Calculated properties

Crystal & Symmetry & Theory & Volume [Å³ per atom] & experiment \\
\hline
ordered PbIn$_{1.5}$Ga$_{0.5}$O$_4$ & R$\bar{3}$m & DFT-HSE06 & 14.4 & - \\
Mg8SeTe7 & Pmm2 & PET-OMat-S (machine-learned potential) & 33.5 & - \\
Sc$_3$Pd$_2$PtSn$_3$ & P$\bar{6}$ & PET-OMAD-S (machine-learned potential) & 18.9 & - \\
Ca$_2$MgTl$_4$Al$_2$ & C2/m & r2SCAN+rVV10 & 25.0 & - \\
ordered Cs$_{0.5}$Rb$_{0.5}$K$_2$OCl & P4/m & DFT-HSE06 & 29.5 & - \\
Ca$_2$CrN$_3$ & P$\bar{1}$ & DFT-HSE06 & 13.5 & volume = 13.78 Å³/atom (173 K, diffraction) \\
HfTaN & P4/nmm & DFT-r2SCAN & 14.1 & - \\
MgZn$_2$O$_3$ & P$\bar{3}$m1 & PET-OMat-S (machine-learned potential) & 10.0 & - \\
Ti$_6$CrMnIr$_4$ & Amm2 & DFT-HSE06 & 14.2 & - \\
B19 TiPd & Pmma & DFT-PBEsol & 15.1 & TiPd (Pm-3m): volume = 16.08 Å³/atom (diffraction) \\
Ta$_2$NbWCo$_2$ & Fmm2 & DFT-PBEsol & 14.7 & - \\
chalcopyrite ZnGeP$_2$ & - & DFT-PBEsol & 19.7 & volume = 20.05 Å³/atom (diffraction) \\
Ti$_6$MoCu & I4/mmm & DFT-PBEsol & 15.6 & - \\
ScAgGa & P6$_3$/mmc & DFT-PBEsol & 17.9 & - \\
Na$_2$ZnSnS$_4$ & I$\bar{4}$2m & DFT-r2SCAN & 24.7 & - \\
ordered Al$_{0.25}$In$_{0.5}$Ga$_{0.25}$Se$_{0.5}$S$_{0.5}$ & Cm & PET-MAD-S 1.6+D3(BJ) (machine-learned potential) & 24.5 & - \\
Cu4SnSiS6 & Cm & PET-OMat-S (machine-learned potential) & 19.1 & - \\
Mo$_2$W$_2$Pd$_7$Pt & Pmm2 & DFT-PBEsol & 14.6 & - \\
CdBiSb & P3m1 & PET-OMat-S (machine-learned potential) & 31.3 & - \\
CdSnAsSb & Cc & PET-OMat-S (machine-learned potential) & 32.8 & - \\
Pt$_4$SeS$_3$O$_{16}$ & Imm2 & DFT-HSE06 & 11.7 & - \\
Hf5Zr3In2Bi2 & Imm2 & DFT-r2SCAN & 22.5 & - \\
IrPb & Cmcm & BEEF-vdW & 22.2 & IrPb (P63/mmc): volume = 19.21 Å³/atom (diffraction) \\
LuAg$_2$O$_4$ & I4$_1$/a & DFT-PBEsol & 12.0 & - \\